| Compound | Symmetry | Theory | Remark | Result | experimental value |
|---|---|---|---|---|---|
| zircon-type erbium phosphate | - | revPBE+D3 | the highest polar mode's | TO phonon frequency at Γ 1032 cm-1 | - |
| InTe | Fm-3m | revTPSS | - | mean atomic volume 30 A^3/atom | volume = 29.22 Å³/atom (diffraction) |